Computed values

Q: What does SCAN give for FePtNi (I4mm) (+0.8% biaxial strain in the (110) plane)?
A: The magnetic moment per atom is 1.39 μB/atom.

Task: estimate the PBEsol result for FeRhPt4 (Amm2).
Answer: polycrystalline P-wave velocity 4.546 km s⁻¹, polycrystalline transverse sound velocity 2.148 km s⁻¹ and θD^el 295.9 K

Task: estimate the SevenNet-l3i5 (machine-learned potential) result for TiW2C2Si (Cm, No. 8) (remark: doubtful: it relaxed to a cell whose proportions differ from the given one's by over 8%).
Answer: ΔEf -0.13 eV per atom

Task: estimate the HSE06 result for monoclinic Cu2SiS3 (Cc, No. 9).
Answer: mean atomic volume 17.8 Å3/atom

Q: What does r²SCAN+SOC give for the sodium indium gallium telluride Na2InGaTe4 (I-4, No. 82) (at 8 GPa)?
A: The mean atomic volume is 27.2 Å3/atom.

Task: estimate the r²SCAN+D3(BJ) result for MoTiS2Te2 (P3m1, No. 156) (+4.5% shear strain between [11-20] and [0001]).
Answer: electronic density of states near the Fermi level (within about 0.2 eV) 0.241 states/eV per atom, strain-induced change in total energy 1.380 meV/atom and τ 0.370 GPa

Q: What does PBEsol give for CdMgSSe (P3m1, No. 156)?
A: The lattice constant a is 4.173 Å, the unit-cell parameter c is 6.737 Å, the mass per unit volume is 4.050 g/cm³, the mean nearest-neighbour distance is 2.497 Å, the shortest S–neighbor distance in the first coordination shell is 2.446 Å and the d_max from S to its first coordination shell is 2.541 Å.

Task: estimate the LDA result for Pt3Cd intermetallic (Pm-3m, No. 221) (-0.8% biaxial strain in the (001) plane).
Answer: theoretical VBM–CBM gap 0.00 eV

Task: estimate the HLE17 result for Na2BeGeSe2S2 (C2).
Answer: conduction-band effective mass 2.65 m₀

Q: What does PBEsol give for the strontium yttrium oxide Sr2Y2O5 (C2/m, No. 12) (on the lattice of Sr2Sc2O5) (remark: without LO-TO splitting)?
A: The ω_max(Γ) is 700 cm⁻¹.

Task: estimate the WC result for SrAs3 (C2/m) (on the lattice of BaAs3).
Answer: theoretical VBM–CBM gap 0.00 eV

Task: estimate the PBEsol result for GaAlAu4Ba2Ge2 (C222, No. 21).
Answer: ΔEf -0.56 eV per atom

Q: What does HSE06+D3(BJ) give for the hafnium zirconium sulfide HfZrS4 (P2/m, No. 10)?
A: The mean atomic volume is 21.6 Å3/atom.

Q: What does HSE06 give for YHOSe (P21/m, No. 11)?
A: The theoretical VBM–CBM gap is 3.10 eV.

Q: What does HSE12 give for B4P2AsSb (Amm2)?
A: The theoretical VBM–CBM gap is 1.52 eV.

Q: What does SevenNet-0 (machine-learned potential) give for ZnHOF (R3m) (started as Cm)?
A: The mean atomic volume is 10.6 Å3/atom.
When ZnHOF (Pnma) is measured, the volume is 9.38 Å³/atom (diffraction).

Q: What does r²SCAN+D3(BJ) give for 4Hb-TaS2 (+1% biaxial strain in the (0001) plane, other dimensions held)?
A: The mean nearest-neighbour distance is 2.472 Å, the shortest S–neighbor distance in the first coordination shell is 2.466 Å and the d_max from S to its first coordination shell is 2.478 Å.

Q: What does PBEsol give for PtAl7 intermetallic (C2/m, No. 12)?
A: The electronic density of states near the Fermi level (within about 0.2 eV) is 0.335 states/eV per atom, the shear modulus (VRH average) is 45.38 GPa, the Young's modulus (Voigt–Reuss–Hill average) is 119.7 GPa, the isotropic Poisson ratio (VRH) is 0.319, the polycrystalline P-wave velocity is 5.752 km s⁻¹ and the polycrystalline transverse sound velocity is 2.965 km s⁻¹.

Q: What does HSE06 give for Zn2Cd3Se2Te3 (R3m, No. 160) (-0.75% biaxial strain in the (0001) plane)?
A: The theoretical VBM–CBM gap is 1.18 eV.

Q: What does LDA give for orthorhombic Sb2Se3 (Pnma) (-3% biaxial strain in the (100) plane)?
A: The strain-induced change in total energy is 12.38 meV/atom and the average in-plane stress (tensile positive) is -2.470 GPa.

Q: What does rVV10 give for the magnesium zinc chloride MgZn2Cl6 (C2/m, No. 12) (remark: doubtful)?
A: The direction-averaged hole mass mh (harmonic mean) is 1.505 m₀.

Q: What does MACE-MPA-0 (machine-learned potential) give for the titanium ruthenium silicide TiRu5Si4 (P4/mmm, No. 123)?
A: The ΔEf is -0.68 eV per atom.

Q: What does AM05 give for the potassium cadmium tin sulfide K2CdSnS4 (C2, No. 5)?
A: The theoretical smallest direct gap is 2.008 eV.

Task: estimate the HSE06 result for Ti2Sr2Ba2Te7Se (P1, No. 1) (at 2 GPa).
Answer: theoretical smallest direct gap 1.435 eV